First-principles data

Cs3Li3P2 (R-3m) by DFT (r2SCAN) (remark: without LO-TO splitting) => top optical phonon 526 cm⁻¹
YPtPdIn (F-43m, no. 216) by PET-OMat-S (machine-learned potential) (remark: without LO-TO splitting) => top optical phonon 167 cm⁻¹
YCoH6 (R-3m) by hybrid DFT (HSE06) (remark: without LO-TO splitting) => top optical phonon 2049 cm⁻¹
Hg5S4Te (R3m) by Stillinger-Weber (force field) (remark: without LO-TO splitting) => top optical phonon 344 cm⁻¹
TiAg (Pmma) by SevenNet-l3i5 (machine-learned potential) (remark: without LO-TO splitting) => top optical phonon 204 cm⁻¹
InGa5AlP7 (R3m, no. 160) by PET-MAD-S 1.6 (machine-learned potential) (remark: without LO-TO splitting) => top optical phonon 457 cm⁻¹
Rb2SeF4Br2 (I4/mmm) by SevenNet-l3i5 (machine-learned potential) (remark: without LO-TO splitting) => top optical phonon 440 cm⁻¹
Pd3SeS5 (R3, no. 146) by rVV10 (remark: without LO-TO splitting) => top optical phonon 290 cm⁻¹
Mg2AuAlTe4 (I-42m, no. 121) by DFT (PBEsol) (remark: without LO-TO splitting) => top optical phonon 302 cm⁻¹
LaRhNi (Imma) by DFT (PBEsol) (remark: without LO-TO splitting) => top optical phonon 251 cm⁻¹
TiAg3 (P63/mmc, no. 194), -2% biaxial strain in the (0001) plane by DFT (PBEsol) (remark: without LO-TO splitting) => top optical phonon 209 cm⁻¹
hexagonal boron nitride, -0.5% uniaxial strain along [11-20] by rev-vdW-DF2 (remark: without LO-TO splitting) => top optical phonon 1354 cm⁻¹ [measured: unstrained BN (hexagonal layered (h-BN), P63/mmc): highest zone-centre phonon 1365 cm⁻¹ (powder, Raman spectroscopy)]
1T-HfTe2 (P-3m1) by DFT (LDA) (remark: without LO-TO splitting) => top optical phonon 185 cm⁻¹
CaAgZnSi2 (I-4m2) by MACE-MPA-0 (machine-learned potential) (remark: without LO-TO splitting) => top optical phonon 430 cm⁻¹
P-Ti3AlC by DFT (LDA) (remark: without LO-TO splitting) => top optical phonon 726 cm⁻¹
In5As4Sb (I-4m2, no. 119) by SOGGA (remark: without LO-TO splitting) => top optical phonon 219 cm⁻¹
Mg4SeTe3 (I-42m, no. 121), +1.6% biaxial strain in the (001) plane by DFT (PBEsol) (remark: without LO-TO splitting) => top optical phonon 282 cm⁻¹
La2Br4ICl (Amm2, no. 38), at 4 GPa by DFT (r2SCAN) (remark: without LO-TO splitting) => top optical phonon 204 cm⁻¹
LaCoCu2 (R3m, no. 160) by hybrid DFT (HSE06) (remark: without LO-TO splitting) => top optical phonon 239 cm⁻¹
Rb2Cu2OSe (Amm2, no. 38) by r2SCAN+D3(BJ) (remark: without LO-TO splitting) => top optical phonon 606 cm⁻¹
kesterite-type Cu2ZnGeTe4 by DFT (PBEsol) (remark: without LO-TO splitting) => top optical phonon 212 cm⁻¹
BaGaAs (P3m1, no. 156) by DFT (r2SCAN) (remark: without LO-TO splitting) => top optical phonon 174 cm⁻¹
perovskite gadolinium scandate, -3% uniaxial strain along [001], other dimensions held by hybrid DFT (HSE06) (remark: without LO-TO splitting) => top optical phonon 696 cm⁻¹ [measured: unstrained GdScO3 (Pnma): highest zone-centre phonon 669 cm⁻¹ (single crystal, polarized Raman scattering at room temperature)]
Ru2Ga3 (I4/mmm), -0.75% uniaxial strain along [100] by DFT (PBEsol) (remark: without LO-TO splitting) => top optical phonon 238 cm⁻¹
AgTaF6 (R-3m) by DFT (r2SCAN) (remark: without LO-TO splitting) => top optical phonon 697 cm⁻¹
Tl3SbSe3 (R3m) by DFT (PBEsol) (remark: without LO-TO splitting) => top optical phonon 196 cm⁻¹
MgPbSSe (P4/mmm, no. 123), on the lattice of MgCdSSe by PET-MAD-S 1.6 (machine-learned potential) (remark: without LO-TO splitting) => top optical phonon 240 cm⁻¹
ScInSe3 (P21/m, no. 11) by DFT (PBEsol) (remark: without LO-TO splitting) => top optical phonon 283 cm⁻¹
BaPt4Cd (F-43m) by hybrid DFT (HSE06) (remark: without LO-TO splitting) => top optical phonon 198 cm⁻¹
Te2O3F2 (P-1, no. 2), +2% biaxial strain in the (001) plane by r2SCAN+D3(BJ) (remark: without LO-TO splitting) => top optical phonon 740 cm⁻¹
AgGaSTe (I212121, no. 24) by DFT (PBEsol) (remark: without LO-TO splitting) => top optical phonon 312 cm⁻¹
Mo4N3 (I4/mmm, no. 139) by hybrid DFT (HSE06) (remark: without LO-TO splitting) => top optical phonon 613 cm⁻¹